First-principles data

| crystal | symmetry | system | lab value | method | cell volume per atom [Å^3/atom] |
|---|---|---|---|---|---|
| CoNiCu4Al4 | Cm, no. 8 | -0.5% uniaxial strain along [001] | - | DFT (r2SCAN) | 12.9 |
| In3GaP3Sb | Amm2, no. 38 | - | - | r2SCAN+SOC | 26.4 |
| C8H7BrO2 | P-1, no. 2 | at 8 GPa | C8H7BrO2 (P-1) at ambient pressure: volume 10.70 Å³/atom (173 K, diffraction) | PET-OMat-S+D3(BJ) (machine-learned potential) | 7.9 |
| Cd6ZnTe7 | R3m, no. 160 | - | - | DFT (r2SCAN) | 34.4 |
| C2H5N3S3 | Cc, no. 9 | - | - | r2SCAN+D3(BJ) | 11.8 |
| LaCrC2 | Amm2, no. 38 | - | - | DFT (PBEsol) | 14.1 |
| AgCuBi | I4/mmm, no. 139 | +2.4% uniaxial strain along [100] | - | SCAN+rVV10 | 19.7 |
| MoWAl2Co4 | Amm2, no. 38 | - | - | DFT (PBEsol) | 12.2 |